Simulation summary

crystal; space group; case; functional; remark; result; experimental value
LaScNiS3; P21/m; (010) surface, 9.3 Å film; HLE16; doubtful: the gap is so narrow that the bands may be crossed or inverted; computed smallest direct gap 0.066 eV; -
InAgMg2S4 (010) surface; Cm, #8; 8.1 Å film; HSEsol; -; computed smallest direct gap 2.553 eV; -
GaP; P42/mnm; (001) surface, 7.7 Å film; TPSS; -; computed smallest direct gap 1.693 eV; bulk GaP (phase not stated): smallest direct gap = 2.76 eV (first direct optical transition)
ordered In0.5Ga0.5Bi (110) surface; I-42d, #122; 6.9 Å film; LDA; doubtful: the gap is so narrow that the bands may be crossed or inverted; computed smallest direct gap 0.208 eV; -
In2CuAgSe4; I-42m, #121; -; HSE06; -; "computed smallest direct gap 0.608 eV; hole conductivity effective mass (directional harmonic mean) 0.200 m_0"; In2CuAgSe4 (alloy, I-42d): band gap = 1.09 eV (film, 300 K, optical transmission)
PbCsAs (010) surface; R3m, #160; 19.6 Å film; r²SCAN+rVV10; -; computed smallest direct gap 0.739 eV; -
tin ditelluride (110) surface; Pa-3, #205; 5.3 Å film; HSE06; -; computed smallest direct gap 1.412 eV; -
Al2BAs3; Imm2, #44; -; GW (G0W0@r²SCAN); -; computed smallest direct gap 1.838 eV; -
ordered ZnSe0.6Te0.4 (11-20) surface; R3m, #160; 8.2 Å film; HSE06; -; computed smallest direct gap 2.644 eV; -
InBN2 (110) surface; I-42d, #122; 6.3 Å film; LDA; -; computed smallest direct gap 1.081 eV; -
GaYI4; C2/m, #12; freestanding sheet, 2 layers; HISS; -; "computed smallest direct gap 2.279 eV; hole conductivity effective mass (directional harmonic mean) 0.528 m_0"; -
OsCs2O2Cl4; I4/mmm, #139; -; HISS; -; "computed smallest direct gap 4.242 eV; hole conductivity effective mass (directional harmonic mean) 3.275 m_0"; -
Ti2Ga2O7 (010) surface; P2_1/c, #14; 14.7 Å film; HSE06; -; computed smallest direct gap 4.875 eV; -
ordered In0.5Ga0.5S; Cm, #8; freestanding sheet, 1 layer; HSE06+D3; -; computed smallest direct gap 3.362 eV; -
Sr5N2Se2; C2/m, #12; -; HSE06; -; computed smallest direct gap 1.690 eV; -
rock-salt stannous selenide (110) surface; Fm-3m, #225; 12.6 Å film; revTPSS; -; computed smallest direct gap 0.471 eV; bulk SnSe (orthorhombic layered Pmcn, Pnma): smallest direct gap = 1.05 eV (300 K, polarised white-light reflection/transmission)
scotlandite (lead sulphite); -; (010) facet, 5.3 Å film; r2SCAN; -; computed smallest direct gap 3.837 eV; -
InAuSb2; P3m1; (11-20) surface, 6.4 Å film; PBEsol; doubtful: the gap is so narrow that the bands may be crossed or inverted; computed smallest direct gap 0.055 eV; -
barium fluosilicate; Fm-3m, #225; -; PBEsol; -; computed smallest direct gap 7.113 eV; -
ordered CaSe0.8Te0.2 (001) surface; I4/m, #87; 11.9 Å film; HSE06; -; computed smallest direct gap 2.999 eV; -
BaLa2O2; I4/mmm; (101) surface, 4.1 Å film; HSE06; -; computed smallest direct gap 0.410 eV; -
ZnRbP (11-20) surface; P6_3/mmc, #194; 4.1 Å film; HISS; -; computed smallest direct gap 2.009 eV; -
ScKS2; R-3m, #166; -; HISS; -; computed smallest direct gap 4.324 eV; -
Ga3PAsSb; Cmc2_1, #36; -; TASK; -; computed smallest direct gap 1.117 eV; -